Simulation summary

According to hybrid DFT (HSE06), orthorhombic O7 Rb2 Sn3 (Pnma, #62) has a calculated least direct gap of 3.51 eV. According to r2SCAN+rVV10, K2PtTe2 (Immm) has a net magnetic moment of 0.00 μB per atom. According to r2SCAN+rVV10, an orthorhombic Al1 La3 O6(110) slab (Cmc21, #36) (atoms: as cut) has a semilocal ionisation energy of 5.58 eV and a semilocal electron affinity of 0.90 eV. According to DFT (r2SCAN), an orthorhombic Mg3 Rh1 Sn1(132) slab (Cmcm, #63) has a work function of 3.94 eV. At the HSE06+D3 level, hexagonal N2 W1 Zn1 (P63mc, #186) shows a calculated least direct gap of 2.10 eV, a calculated band gap with spin-orbit coupling of 0.63 eV, a density of 11.31 g/cm³ and an energy above competing phases of 36 meV/atom. At the the study of doping limits (r2SCAN, against HSE06's band edges) level, orthorhombic scandium tungstate shows a n-type doping limit below the conduction-band bottom of 0.70 eV. At the DFT (r2SCAN) level, monoclinic bismuth antimonate shows a volume of 14.2 Å³ per atom. As measured, it has a volume of 12.86 Å³/atom (293 K, diffraction). According to r2SCAN+rVV10, a layered perovskite Ca3Ti2O7(110) slab (against: water) has a semilocal ionisation energy of 6.18 eV and a semilocal electron affinity of 3.28 eV. At the r2SCAN+rVV10 level, orthorhombic Ge3 Nb3 Sc2 (Amm2, #38) shows a net magnetic moment of 0.00 μB per atom. According to r2SCAN+U, monoclinic Fe1 Li2 O12 Sc1 Si4 (C2, #5) has a volume of 10.8 Å³ per atom. According to DFT (r2SCAN), rhombohedral Ni5 Sr2 Zn12 (R-3m, #166) has a formation energy of -0.22 eV per atom. According to DD-r2SCANH, Li2SiOS2 (Cmc21) has an excess of the least direct gap over the band gap by DD-r2SCANH of 0.00 eV. According to DFT (r2SCAN), monoclinic O4 Ta1 Zr1 (P21/c, #14) has an electronic permittivity behind the polarons of 6.90, a static permittivity behind the polarons of 33.6 and a mean energy of the longitudinal polar phonons of 67 meV. At the DFT (r2SCAN) level, Sc3Ge2 (P4/mbm) shows a calculated band gap of 0.00 eV. According to the study of a defect (r2SCAN+rVV10, along one configuration coordinate), N on O's site in SO2F2 (P41212) has a defect's Huang-Rhys factor of 9.2 and a room-temperature width of the acceptor's emission band of 0.787 eV. At the r2SCAN+rVV10 level, cubic Ba4 Bi3 (I-43d, #220) shows a volume of 42.5 Å³ per atom. In experiments on it, the volume is 41.94 Å³/atom (diffraction).